DFT results

1. zircon-type ScVO4 (I41/amd), -1.5% biaxial strain in the (110) plane: PBEsol V/N 11.5 A^3/atom [experiment: unstrained ScVO4 (I41/amd): volume 11.79 Å³/atom (296 K, diffraction)]
2. Ru-Co-Pt-Al compound Ru₂CoPt₄Al (P4/mmm): PBEsol+DMFT (remark: not the ground state) maximum long-time d-shell magnetic moment in the paramagnetic phase 1.259 μB, max. d-shell μ_inst 1.801 μB, quasiparticle mass enhancement 1.924
3. magnesium zinc mercury arsenide Mg₄ZnHgAs₄ (P3m1), -1.5% axial strain in the [0001] direction: HSEsol theoretical lowest direct band-gap energy E_dir 0.772 eV, 50th-percentile optical transition energy 3.773 eV
4. BaVO3 (Pm-3m), -3% uniaxial strain along [111]: PBEsol V/N 11.6 A^3/atom
5. Ru-Cu-Zn compound RuCuZn₂ (Pm3̄m): rMS-RPBEl density of states within about 0.4 eV of the Fermi energy 0.649 states/eV per atom, spin polarization near the Fermi level -15.47 %, largest on-site spin moment 0.895 μB
6. SnVS₂Se₂ (P6̄m2): HSE06 magnetic moment per atom 0.21 μB/atom
7. Ti₆C₃N (C2): r²SCAN theoretical energy band gap 0.00 eV
8. rubidium cobalt fluoride Rb₂CoF₆ (Fm3̄m), -1.2% axial strain in the [001] direction: r²SCAN magnetic moment per atom 0.56 μB/atom
9. Cd4ZnSe3STe (C2), C2 order with 40% unlike pairs: PBEsol (remark: doubtful: it relaxed to a cell whose proportions differ from the given one's by over 8%) V/N 27.3 A^3/atom
10. Co2Ni2IrAl5 (P2/m): SevenNet-l3i5 (machine-learned potential) E_f -0.73 eV/atom
11. Fe2Si (P-3m1), +0.8% uniaxial strain along [0001]: PBEsol+DMFT maximum long-time d-shell magnetic moment in the paramagnetic phase 2.302 μB, max. d-shell μ_inst 2.573 μB
12. manganese ruthenium silicide MnRu₅Si₄ (P4/mmm): PBEsol (remark: not the ground state) density of states within about 0.2 eV of the Fermi energy 0.366 states/eV per atom, Hill shear modulus 116.2 GPa, Young's modulus (Voigt–Reuss–Hill average) 304.1 GPa, C11 492.3 GPa, C12 155.6 GPa, C13 156.7 GPa
13. Ga₄B₃As₇ (R3m), +1% (0001) biaxial strain: GW (G₀W₀@r²SCAN) theoretical energy band gap 0.88 eV
14. strontium calcium lead telluride SrCaPb₂Te₄ (Imma), Imma-ordered, unlike-pair fraction 46%: r²SCAN ΔE relative to the P2/m configuration 0.067 meV per atom
15. Cd3HgZn4S8 (R3m): Stillinger-Weber (force field) C44 28.75 GPa, Poisson's ratio (Voigt–Reuss–Hill average) 0.309, longitudinal sound velocity v_l (polycrystalline) 5.082 km s⁻¹, polycrystalline transverse sound velocity 2.671 km s⁻¹, elastic Debye temperature θ_D 316.4 K
16. 2H delafossite silver aluminate: PET-MAD-S 1.6+D3(BJ) (machine-learned potential) V/N 10.9 A^3/atom [experiment: volume 11.09 Å³/atom (diffraction)]
17. thallium copper manganese chloride Tl₂CuMnCl₆ (C2/m), 120° spiral magnetic order: LDA (remark: doubtful) energy relative to the solution from a ferromagnetic initial guess 72.14 meV per Mn atom
18. barium magnesium oxide BaMgO₂ (P4/nmm): PBEsol electron effective mass m* 0.51 m_e
19. Pb₃Sb₂O₈ (C2/m), +3% (001) biaxial strain: r²SCAN+rVV10 a-axis length 11.32 Å, cell length b 6.657 Å, unit-cell parameter c 8.022 Å, mass density 7.757 g cm⁻³, mean distance to the closest neighbouring atom 2.032 Å, shortest bond length from Sb to its first coordination sphere 1.906 Å [experiment: unstrained Pb3Sb2O8 (monimolite, Fd-3m): density 6.58 g/cm³ (293 K)]
20. rutile copper(II) fluoride (P4₂/mnm): HSE06 density of states within about 0.2 eV of the Fermi energy 0.460 states/eV per atom
21. thallium tantalum fluoride TlTaF₈ (Amm2): evGW0@r²SCAN theoretical energy band gap 4.39 eV
22. calcium scandium oxide Ca₂Sc₂O₅ (C2/m): r²SCAN+rVV10 (remark: doubtful: it includes the strain energy of another functional's geometry) E_f -3.60 eV/atom
23. mercury magnesium telluride HgMg₆Te₇ (I4̄m2): MACE-MPA-0 (machine-learned potential) E_f -0.80 eV/atom
24. Rh₄BiP₃S₄ (R3), P1-ordered, unlike-pair fraction 50%: PBEsol ΔE relative to the R3 configuration -0.003 meV per atom